Simulation summary

According to DFT (PBEsol), CaBe2Ge2-type SrPt₂As₂ (-3% biaxial strain parallel to (001)) has a density of states within about 0.2 eV of the Fermi energy of 0.462 states/eV per atom, an energy difference ΔE with respect to the unstrained lattice of 12.48 meV atom⁻¹ and an average of the two in-plane principal stresses (tension taken as positive) of -3.323 GPa.

At the DFT (PBE) level, rhombohedral BiNiO₃ [R3c, rhombohedral] (FM) shows an enthalpy of formation of -0.93 eV per atom.

At the DFT (r2SCAN) level, 1T-HfS₂ [P-3m1, trigonal] (+1% biaxial strain parallel to (0001)) shows a theoretical E_gap of 1.00 eV. Experimentally, unstrained HfS2 (P-3m1) has a band gap of 1.96 eV.

According to MACE-MPA-0+D3(BJ) (machine-learned potential), trigonal ordered SnS₀.₅Se₁.₅ [P-3m1, trigonal] (-2% uniaxial strain parallel to [1-100]) has an energy difference ΔE with respect to the unstrained lattice of 2.667 meV atom⁻¹ and a uniaxial stress (+ tensile, − compressive) of -1.720 GPa.

According to DFT-LDA, rhombohedral Y₃InN₄ [R-3m, rhombohedral] (-2.4% axial strain along [0001] at fixed cross-section) has an energy difference ΔE with respect to the unstrained lattice of 8.421 meV atom⁻¹ and a uniaxial stress (+ tensile, − compressive) of -8.242 GPa.

According to PBE+D3(BJ), wurtzite CuCl [P6₃mc, hexagonal] (-2% uniaxial strain parallel to [1-100]) has an energy difference ΔE with respect to the unstrained lattice of 0.308 meV atom⁻¹ and a uniaxial stress (+ tensile, − compressive) of -0.286 GPa.

According to DFT (r2SCAN), rhombohedral HfTiCSi [R3m, rhombohedral] (under biaxial strain of +4.5% in the (0001) plane, other dimensions fixed) has a density of states within about 0.2 eV of the Fermi energy of 0.480 states/eV per atom, a Fermi velocity averaged over the Fermi surface of 4.530 10⁵ m/s and an average of the two in-plane principal stresses (tension taken as positive) of 13.52 GPa.

At the DFT-LDA level, cubic ordered Al₀.₂₅In₀.₇₅N [Pm-3m, cubic] shows a theoretical min. direct gap of 1.717 eV.

At the PET-OMat-S+D3(BJ) (machine-learned potential) level, trigonal ZnGeN₂ [P3m1, trigonal] shows a volume per atom of 11.7 Å³/atom. When ZnGeN2 (Pna21) is measured, the volume is 11.40 Å³/atom (diffraction).

According to DFT (PBEsol), zinc-blende Si₀.₅Ge₀.₅ has a volume per atom of 21.5 Å³/atom.

According to DFT-LDA, 1T-HfSe₂ (-0.75% biaxial strain parallel to (0001)) (remark: without LO-TO splitting) has a highest Γ-point phonon frequency of 224 cm⁻¹.

At the WC level, tetragonal SrPbSn₂O₆ [I-42m, tetragonal] (remark: doubtful: it includes the strain energy of another functional's geometry) shows an enthalpy of formation of -1.96 eV per atom.

At the PET-OMAD-S (machine-learned potential) level, cubic Ni₃N₄ [Fd-3m, cubic] shows a volume per atom of 8.7 Å³/atom.

At the PET-OMat-S (machine-learned potential) level, monoclinic CsCrP₂Se₇ [C2, monoclinic] shows a volume per atom of 32.0 Å³/atom.

At the PW91 level, MgGeN2 [R3m] (remark: without LO-TO splitting) shows a highest Γ-point phonon frequency of 773 cm⁻¹.

At the DFT (PBE) level, Li2CaSi [P4/mmm] (P4/mmm order with 67% unlike pairs) shows a density of states within about 0.4 eV of the Fermi energy of 0.712 states/eV per atom and a total-energy difference E − E(ordered Fm-3m) of 250.7 meV atom⁻¹.

According to PW91, rhombohedral TiMoCN [R3m, rhombohedral] has a density of states within about 0.2 eV of the Fermi energy of 0.392 states/eV per atom and a Fermi velocity averaged over the Fermi surface of 5.168 10⁵ m/s.

According to TPSS, tetragonal SrCaTi₂O₆ [I-42m, tetragonal] has a theoretical min. direct gap of 2.263 eV.

At the r2SCAN+rVV10 level, γ-TiAl shows a bulk modulus K of 123 GPa. When TiAl (γ, P4/mmm) is measured, the bulk modulus is 111 GPa.

According to HSE06@PBE, spinel MgGa₂O₄ (-3% biaxial strain parallel to (001)) has a theoretical min. direct gap of 5.061 eV.

According to DFT (PBE), rock-salt InP [Fm-3m] has a density of 5.697 g/cm³, an average distance from each atom to its closest neighbor of 2.770 Å, a cell length a of 5.539 Å and a mean distance between the phosphorus site and the 6 closest atoms of 2.770 Å. In experiments on InP (zincblende, F-43m), the density is 4.81 g/cm³ (298 K).

At the DFT (PBE) level, trigonal ordered MgS₀.₅Se₀.₅ [P3m1, trigonal] (under 2 GPa pressure) shows a lowest ω_opt(Γ) (< 0 if imaginary) of 70.01 cm⁻¹ and an average high-frequency dielectric constant of 4.344.

According to DFT-LDA, trigonal Nb₂O₃Se [P3m1, trigonal] (-3% biaxial strain parallel to (0001)) has a density of states within about 0.2 eV of the Fermi energy of 1.095 states/eV per atom.

At the DFT (PBE) level, InMnO3 [P63/mmc] shows an enthalpy of formation of -1.63 eV per atom.

At the PBE+D3(BJ) level, monoclinic Hf₂TaS₅Se [Cm, monoclinic] shows a volume per atom of 20.8 Å³/atom.

According to DFT-LDA, cubic Ni₃Pt [Pm-3m, cubic] (with the lattice vectors of Ni₃Fe) has a density of states within about 0.2 eV of the Fermi energy of 1.640 states/eV per atom, a spin polarization ratio near the Fermi energy of -46.06 % and a highest spin magnetic moment among all atomic sites of 0.507 μ_B.

At the DFT (PBEsol) level, rhombohedral Co₃NiSi₄ [R3, rhombohedral] (under 1.5 GPa pressure) shows a volume per atom of 10.6 Å³/atom.

According to HSE06@PBE, orthorhombic tridymite (SiO₂) [C222₁, orthorhombic] has a theoretical E_gap of 7.41 eV. As measured, SiO2 (α-quartz, P3121) has a band gap of 8.9 eV.

According to DFT (r2SCAN), rhombohedral Ga₂InN₃ [R3, rhombohedral] (+1.6% uniaxial strain parallel to [0001]) has an average electron effective mass of 0.12 m_e.

At the HSEsol level, orthorhombic YSc₂In₂N₅ [Immm, orthorhombic] shows a theoretical min. direct gap of 2.003 eV.

At the rev-vdW-DF2 level, WSbBr [P-6m2] shows a volume per atom of 22.2 Å³/atom.

According to DFT (PBE), orthorhombic PdSi [Pmmn, orthorhombic] has a DOS(E_F) of 0.244 states/eV per atom and a Fermi velocity averaged over the Fermi surface of 7.286 10⁵ m/s.